Calculations on Hf2Zr2S5Se3 (space group Cm) with LDA yield a computed smallest direct gap of 0.307 eV.
Calculations on Ag1 Li1 (space group R3̄m, rhombohedral) with LDA yield a volume per atom of 14 Å3/atom. When Ag1 Li1 (Pm-3m) is measured, the volume is 15.90 Å³/atom (diffraction).